Computed values

When CrMoCN (space group No. 156) is calculated with vdW-DF-cx (remark: doubtful: it includes the strain energy of another functional's geometry), the energy of formation is -0.5 eV per atom. When BN (hexagonal (layered), P63/mmc) is measured, the smallest direct gap is 6.42 eV (film, 300 K, photocurrent excitation spectroscopy). When a sheet of r-BN (space group R3m) (2 layers) is calculated with DFT (LDA), the calculated smallest direct gap is 4.366 eV. We ran DFT (PBEsol) on the (112̄0) surface of hafnium molybdenum nitride HfMoN₂ (space group No. 187) (7.3 Å thin film) and found that its density of states within about 0.2 eV of the Fermi level is 0.551 states/eV per atom. When Al₃SbAs₂ (space group No. 156) is calculated with optB88-vdW, the calculated band gap is 0.9 eV. When ordered Na₀.₅Li₀.₅S (space group No. 12) is calculated with DFT (PBEsol), the calculated smallest direct gap is 1.610 eV. We ran PET-OMat-S (machine-learned potential) on a neutral Ni-on-Pt antisite in IrPtNi2Si4 (space group Pm) (32-atom cell, from the pure elements) and found that its defect formation energy is 0.5 eV. Experiment gives AlN (P63mc) a volume of 10.43 Å³/atom (diffraction). When AlN (space group F-43m) is calculated with PW91, the volume is 11 Å³ per atom. We ran PBE+D3(BJ) on a sheet of As2Se3 (space group C2/m) (2 layers) and found that its ionization potential is 5.2 eV.